Computed values

compound	symmetry	case	method	remark	volume [Å^3/atom]	lab value
trigonal Pt₂Al₃	P3̄m1	-1.5% biaxial strain in the (0001) plane	PW91	-	16	-
calcite-type sodium nitrate	-	at 7.5 GPa	PBEsol	-	10	NaNO3 (R-3c) at ambient pressure: volume = 12.48 Å³/atom (293 K, diffraction)
MgAg2Al	Fm-3m	-	LAK	-	18	-
Sc2AlN3	I4/mmm	+4.5% uniaxial strain along [001]	PBEsol	-	11	-
hcp Hf	P63/mmc	+1% biaxial strain in the (0001) plane	PBEsol	-	22	unstrained Hf (P63/mmc): volume = 22.35 Å³/atom (diffraction)
cubic boron phosphide	-	-0.5% uniaxial strain along [110]	PBEsol	-	12	unstrained BP (F-43m): volume = 11.77 Å³/atom (diffraction)
LiF	Fm-3m	-	LDA	-	7	volume = 8.17 Å³/atom (diffraction)
rhombohedral NaNSe₃	R3̄c	-	revPBE	doubtful: it relaxed to a cell whose proportions differ from the given one's by over 8%	29	-
tetragonal WMoC	I4₁md	-	optB88-vdW	-	12	-
trigonal TaNbSi	P3m1	-	r2SCAN	-	18	-
rhombohedral magnesium germanium nitride	R3̄m	-	PBEsol	-	9	-
tetragonal ordered Ga₀.₅In₀.₅N	I4̄2d	-	rev-vdW-DF2	-	14	-
HgZnSe2	R3m	-	Stillinger-Weber (force field)	-	25	-
AlB2-type zirconium diboride	P6/mmm	+0.8% uniaxial strain along [11-20]	r2SCAN	-	10	unstrained ZrB2 (P6/mmm): volume = 10.18 Å³/atom (diffraction)
pyrite-type osmium disulfide	-	-	PBE	-	15	volume = 14.79 Å³/atom (diffraction)
tetragonal Na₂In	I4/mcm	-	optB88-vdW	-	32	-
HfTaTi2N4	I-4m2	-	PBE	-	10	-
cubic PdAuCu₆	Fm3̄m	-	PET-OMAD-S (machine-learned potential)	-	12	-
tetragonal LaPbTe₂	P4/mmm	-	LDA	-	33	-
rhombohedral ordered Ga₀.₅Sc₀.₅N	R3m	-	PET-OMAD-S (machine-learned potential)	-	13	-
tetragonal ordered Ga₀.₅Al₀.₅Sb	P4̄m2	at 6 GPa	PBEsol+D3(BJ)	-	26	-
ilmenite-type magnesium metasilicate	-	at 6 GPa	PBEsol	-	9	MgSiO3 (R-3) at ambient pressure: volume = 8.75 Å³/atom (diffraction)
B2 ScRu	-	-1% biaxial strain in the (001) plane	PET-MAD-S 1.6 (machine-learned potential)	-	16	unstrained ScRu (Pm-3m): volume = 16.43 Å³/atom (diffraction)
WMoGe4	P4/mmm	-	PBE	-	16	-